Simulation summary

hexagonal-diamond Ge (No. 194), uniaxial strain ε = +1% along [11-20] | rev-vdW-DF2 | volume: 24.4 Å³/atom [lab value: unstrained Ge (Fd-3m): volume = 22.64 Å³/atom (298 K, diffraction)]
Fe8Zn5B4 (Cmmm) | DFT-PBE | volume: 10.4 Å³/atom
ZrTe2 (No. 164) | rev-vdW-DF2 | volume: 30.9 Å³/atom
Ga2AlAs3 (P3m1) | PBE+D4 | volume: 23.0 Å³/atom
AuPbAlAs2 (No. 47) | DFT (LDA) | volume: 26.6 Å³/atom
LaTaFe4Si4 (C2/m) | SevenNet-0 (machine-learned potential) | volume: 14.4 Å³/atom
ordered MgSn0.5Si0.5N2 (No. 82) | DFT-PBEsol | volume: 12.2 Å³/atom
3R-WS2, biaxial ε_∥ = -4.5%, (0001) plane | PBE+D3(BJ) | volume: 16.2 Å³/atom [lab value: unstrained WS2 (R3m): volume = 17.74 Å³/atom (diffraction)]
Ta2NbW2C5 (No. 166), biaxial ε_∥ = +1.5%, (0001) plane | DFT-PBEsol | volume: 10.9 Å³/atom
WO3 (Pbca) | PET-MAD-S 1.6 (machine-learned potential) | volume: 13.7 Å³/atom [lab value: WO3 (P21/c): volume = 13.22 Å³/atom (diffraction)]
hcp La (P63/mmc) | MACE-MPA-0 (machine-learned potential) | volume: 37.4 Å³/atom [lab value: La (Fm-3m): volume = 37.03 Å³/atom (diffraction)]
body-centered cubic Nb | DFT-PBEsol | volume: 17.5 Å³/atom [lab value: volume = 17.98 Å³/atom (diffraction)]
LiInTe2 (No. 166) | SevenNet-l3i5 (machine-learned potential) | volume: 27.8 Å³/atom
ordered ZnSn0.5Ge0.5O3 (No. 146), biaxial ε_∥ = -3%, (0001) plane | DFT-PBE | volume: 10.5 Å³/atom
CoNiAl (No. 107), uniaxial strain ε = -1.5% along [110] | SevenNet-l3i5 (machine-learned potential) (remark: doubtful: it relaxed to a cell whose proportions differ from the given one's by over 8%) | volume: 11.5 Å³/atom
IrPt2NiSi4 (No. 6), biaxial ε_∥ = -0.5%, (010) plane | SevenNet-0 (machine-learned potential) | volume: 14.4 Å³/atom